Simulation summary

When O₆SbScZn₂ [R3] (+1.2% [0001] uniaxial strain) is calculated with r2SCAN meta-GGA, the static dielectric constant κ is 19.
When Ta₂TiW₃ [P3̄m1] is calculated with DFT (PBEsol), the average volume per atom is 16 Å³ per atom.
We ran v2-sregTM on C₄Hf₂TaW [Cmmm] and found that its theoretical E_gap is 0.0 eV.
We ran r2SCAN meta-GGA on Cu2MnSnOSe3 [Cm] and found that its magnetization M is 0.6 μ_B/atom.
We ran DFT (PBEsol) on YAgOS [R-3m] and found that its wavenumber of the lowest-lying optical phonon at the Brillouin zone centre (negative if imaginary) is 77.37 cm-1.
When Mg₃Se₄Zn [I4̄2m] is calculated with r2SCAN+rVV10+SOC, the electron effective mass m* is 0.19 m_e.
We ran mBEEF on HfSnO4 [Pmmm] and found that its average volume per atom is 12 Å³ per atom.
We ran r2SCAN meta-GGA on Al₅As₃GaN₃ [P3m1] (at the lattice parameters of GaAl₅N₃P₃) and found that its mean density of states in a window of roughly ±0.4 eV centred on EF is 0.071 states/eV per atom.
We ran r2SCAN+D3(BJ) on S₅SeZr₃ [Cm] (at the lattice parameters of Sn₃S₅Se) and found that its wavenumber of the lowest-lying optical phonon at the Brillouin zone centre (negative if imaginary) is 60.18 cm-1.
When Se₃Te₂Zn₅ [C2/m] is calculated with DFT (PBEsol), the formation energy from the elements is -0.3 eV/atom.
We ran PET-OMAD-S (machine-learned potential) on GeSiTi₂ [Pmmm] and found that its Voigt–Reuss–Hill shear modulus is 37.60 GPa, its polycrystalline Young's modulus (Hill) is 102.7 GPa, its Hill-averaged Poisson ratio is 0.366, its longitudinal wave speed cL in a polycrystal is 5.684 km/s, its polycrystalline transverse sound velocity is 2.614 km/s and its elastic Debye temperature θD is 357.0 K.
We ran HISS on BaFMnP [P4/nmm] and found that its magnetization M is 1.2 μ_B/atom.
We ran DFT-LDA on CsGaTe₂ [P4₂/m] and found that its incompressibility is 12 GPa.
When AlCl₄Cu [I4̄] is calculated with LDA+U, the average volume per atom is 22 Å³ per atom. When AlCl4Cu (Pna21) is measured, the volume is 25.06 Å³/atom (293 K, diffraction).
We ran r2SCAN+SOC on Cs₂S₄SnTh [P2/m] (remark: doubtful) and found that its direction-averaged hole mass mh (harmonic mean) is 0.493 m_e.
When Br₄LiRu [I4̄] is calculated with r2SCAN+rVV10 (remark: doubtful: a missing or small moment may come from starting with too little spin, or none), the maximum spin magnetic moment on a single atom is 0.758 μ_B.